Compound, Symmetry, System, Method, Remark, Result, experiment
Sn2HfBa3O9, P4/mmm, -2% biaxial strain in the (001) plane, mBJ, -, calculated lowest direct bandgap 3.683 eV, -
HfZr3O8, C2/m, -4.5% uniaxial strain along [010], GGA-PBEsol, -, E_strain 31.94 meV per atom; axial stress under uniaxial loading (tensile positive) -18.02 GPa, -
Fe6PtAu, P4/mmm, -, GGA-PBEsol, -, lattice parameter a 3.698 Å; cell parameter along the c axis 7.377 Å; mass per unit volume 11.97 g/cm^3; avg. NN distance rNN 2.599 Å, -
SnZnCoO4, Imma, -, PBE+U, -, net magnetic moment μ 0.00 μ_B/atom, -
51R-silicon carbide, -, -, non-SCC DFTB (tight binding), -, volume per atom 10.5 Å³/atom, "volume 10.34 Å³/atom (51-layer polytype, diffraction)"
Ga2CS, P3m1, -, GGA-PBE, doubtful, calculated energy gap 1.05 eV, -
Ni5Ga2P, Pbam, -, GGA-PBE, -, lattice parameter a 5.053 Å; cell length b 9.663 Å; cell parameter along the c axis 3.816 Å, -
silver antimony selenide, P3m1, -, GGA-PBEsol, -, formation energy -0.05 eV atom⁻¹, "AgSbSe2 (Fm-3m): formation enthalpy -91 kJ/mol, or -0.236 eV/atom (298 K, EMF)"
ordered NaTa0.5Nb0.5O3, R-3, -, LDA, -, calculated energy gap 2.41 eV, -
NiCu5, C2/m, +1% biaxial strain in the (001) plane, EAM (force field), -, volume per atom 11.9 Å³/atom, -
Na2Mg3P2S, P4/mmm, -, AM05, -, formation energy -0.54 eV atom⁻¹, -
WTiCrN3, P3m1, -, GGA-PBEsol, doubtful, formation energy -0.81 eV atom⁻¹, -
ordered Mg0.5Zn0.5O, P3m1, -, LDA, doubtful, lowest zone-center optical phonon frequency (negative if imaginary) 126.9 cm^-1, -
Pb4Pt, P4/nbm, at 1.5 GPa, GGA-PBE, -, volume per atom 28.0 Å³/atom, Pb4Pt (P4/nbm) at ambient pressure: volume 26.55 Å³/atom (diffraction)
ordered Zr0.5Ti0.5I4, C2, -0.5% biaxial strain in the (100) plane, PBE+D3(BJ), -, E_strain 0.251 meV per atom; average in-plane stress (tensile positive) -0.186 GPa, -
AlNi6Pd6V3, P-6m2, -, GGA-PBE, -, volume per atom 13.1 Å³/atom, -